DFT results

Within GGA-PBEsol, CuCPS (R3m) is found to have a hole effective mass (harmonic mean over directions) of 0.486 m0.
Within r²SCAN+D3(BJ), GeH3BCl5PPb (P21/m) (at 1 GPa) is found to have a calculated minimum vertical band gap of 1.217 eV.
cubic ScCu4Sn (No. 216) was studied in RPA@r²SCAN, where its formation energy from the elements equals -0.2 eV per atom.
Within PET-OMat-S (machine-learned potential), rhombohedral ordered Sn0.5Si0.5C6 (No. 160) is found to have a lowest zone-center optical phonon frequency (negative if imaginary) of 27.80 cm⁻¹.
Within HSE, tetragonal Mn4FeIr3 (No. 139) is found to have a net magnetic moment μ of 2.6 μB/atom.
tetragonal Zr8Cu2FeNi (No. 89) was studied in EAM (force field), where its V/N equals 18 Å3/atom.
Ru3Ni7 (C2/m) was studied in r²SCAN, where its formation energy from the elements equals 0.1 eV per atom.
Within PET-MAD-S 1.6 (machine-learned potential), orthorhombic LiAlSe2 (No. 43) is found to have a V/N of 23 Å3/atom.
Within GGA-PBEsol, orthorhombic Rb4O8ICl3 (No. 44) (-2% [010] uniaxial strain) is found to have an effective mass of electrons of 0.88 m0.
MoRh (Cmmm) was studied in r²SCAN, where its mass per unit volume equals 11.21 g/cm³, its mean NN distance equals 2.588 angstrom, its a equals 6.417 angstrom, its length of lattice vector b equals 6.617 angstrom, its c equals 2.774 angstrom and its average nearest-neighbor distance at the 11-coordinate Mo site equals 2.719 angstrom.
trigonal Mg3Zn3S2Se4 (No. 156) was studied in GGA-PBEsol, where its V/N equals 23 Å3/atom.
Within HSE06+D3, rhombohedral CaSe (No. 166) is found to have a calculated minimum vertical band gap of 3.407 eV. In the lab, CaSe (NaCl structure, Fm-3m) shows a smallest direct gap of 4.9 eV (2 K, at X).
triclinic Sc2SnTeSe4 (No. 1) was studied in r²SCAN, where its V/N equals 32 Å3/atom.
Within MACE-MPA-0 (machine-learned potential), tetragonal PrMo2Si2C (No. 123) (under biaxial strain of -1.5% in the (001) plane) is found to have a V/N of 16 Å3/atom. Experimentally, unstrained PrMo2Si2C (P4/mmm) has a volume of 16.01 Å³/atom (295 K, diffraction).
monoclinic Sr3Ga2As4 (No. 15) (+1.6% (100) biaxial strain, out-of-plane dimension fixed) was studied in GGA-PBEsol, where its effective mass of electrons equals 0.31 m0.
Within HSE, bromellite (BeO) (-1.2% [1-100] uniaxial strain) is found to have a V/N of 7 Å3/atom. As measured, unstrained BeO (P63mc) has a volume of 6.90 Å³/atom (diffraction).
Within PET-OMat-S (machine-learned potential), tetragonal TaNi7 (No. 139) is found to have a V/N of 12 Å3/atom.
tetragonal NaAlSiS4 (No. 82) was studied in PET-OMAD-S (machine-learned potential), where its V/N equals 23 Å3/atom.
monoclinic TlInS (No. 12) was studied in GGA-PBEsol, where its formation energy from the elements equals -0.3 eV per atom.
Within r²SCAN, orthorhombic MgIr2O6 (No. 65) is found to have a density of states within about 0.4 eV of the Fermi energy of 0.476 states/eV per atom.
Within HSE, monoclinic Ag2ZnSiSeTe3 (No. 8) is found to have a calculated bandgap of 1.0 eV.
orthorhombic BiInO3 (No. 62) was studied in SevenNet-l3i5 (machine-learned potential), where its G_H equals 48.13 GPa, its aggregate Young's modulus Y (VRH) equals 128.4 GPa, its Poisson's ratio ν_H in the Hill approximation equals 0.334, its longitudinal sound speed in the polycrystalline material equals 4.716 km s⁻¹, its transverse wave speed c_T in a polycrystalline solid equals 2.352 km s⁻¹ and its Debye temperature (elastic) equals 324.5 K.
Within PET-MAD-S 1.6 (machine-learned potential), Ga5N3Se3 (Pmm2) is found to have a bulk modulus B_0 of 97 GPa.
monoclinic Ti6Bi2O (No. 12) was studied in GGA-PBEsol, where its density of states within about 0.2 eV of the Fermi energy equals 0.886 states/eV per atom, its G_H equals 37.84 GPa, its aggregate Young's modulus Y (VRH) equals 102.7 GPa, its Poisson's ratio ν_H in the Hill approximation equals 0.357, its longitudinal sound speed in the polycrystalline material equals 4.651 km s⁻¹ and its transverse wave speed c_T in a polycrystalline solid equals 2.192 km s⁻¹.